First-principles data

crystal; symmetry; case; experiment; functional; result
ReB4; P63/mmc; -; a = 2.93, c = 10.815 Å (hexagonal, puckered boron layers linked by B2 dumbbells, 300 K, synchrotron powder XRD); revPBE; "a 2.947 angstrom; c-axis lattice parameter 10.857 angstrom"
A15 Cr3Si; -; -; formation enthalpy = -30 kcal/mol, or -0.325 eV/atom (298 K); BLYP; E_form -0.17 eV atom⁻¹
Cs2ZnGe3Te8; P2_12_12_1; -; -; r2SCAN meta-GGA; E_form -0.51 eV atom⁻¹
rock-salt AgF; Fm-3m; -; smallest direct gap = 4.63 eV (single crystal, direct transition at zone centre); LAK; calculated smallest valence-to-conduction band separation at the same k-point 1.70 eV
L12 ScAl3; Pm-3m; -; bulk modulus = 99 GPa (L1_2, 298 K); r2SCAN0; bulk modulus B0 98 GPa
SmScO3; Pnma; -; a = 5.762, b = 7.967, c = 5.534 Å (diffraction, on the paper's own axes); GGA-PBE; "a 5.804 angstrom; b-axis length 8.035 angstrom"
Ga4SnSe7; Pc; -; band gap = 2.55 eV (monoclinic, single crystal); HSE06 hybrid DFT; calculated Eg 2.56 eV
SiI4; Pa-3; -; formation enthalpy = -189.5 kJ/mol (298 K); HSE06, corrected for spin-orbit coupling; E_form -0.45 eV atom⁻¹
Li2Pd3B; P4_332; -; -; SCAN; E_form -0.48 eV atom⁻¹
orthorhombic LaGaO3; -; -; -; PBE+D3; "G (polycrystalline average) 79.7 GPa; E_iso 206 GPa; aggregate Poisson's ratio 0.290; elastic constant C11 243 GPa; elastic constant C12 102 GPa; elastic constant C13 108 GPa"
normal spinel MgAl2O4; -; -; longitudinal speed of sound = 9.93 km/s (spinel, isotropic polycrystalline average), transverse speed of sound = 5.68 km/s (spinel), Debye temperature = 879 K (from elastic constants, from Voigt-Reuss-Hill speeds of measured elastic constants); RPBE; "longitudinal wave velocity vl 9.37 km/s; transverse sound velocity 5.28 km/s; Debye temperature 799 K"
OsAl2; I4/mmm; -; -; BEEF-vdW; calculated smallest valence-to-conduction band separation at the same k-point 1.23 eV
chalcopyrite CuGaTe2; -; r2SCAN+rVV10 optimized structure; band gap = 1.24 eV (at about 300 K); CAM-B3LYP; calculated Eg 3.70 eV
cubic FeS2; -; -; bulk modulus = 142.7 GPa (pyrite, 298 K, adiabatic, from single-crystal constants); AM05; bulk modulus B0 183 GPa
Na2Mg(CO3)2; R-3; -; a = 4.938, c = 16.388 Å (298 K, synchrotron powder XRD); AM05; "a 4.970 angstrom; c-axis lattice parameter 16.509 angstrom"
SrIn2As2; P6_3/mmc; -; a = 4.222, c = 18.11 Å (hexagonal EuIn2P2 type, single crystal, 200 K, single-crystal X-ray diffraction); BEEF-vdW; "a 4.340 angstrom; c-axis lattice parameter 18.447 angstrom"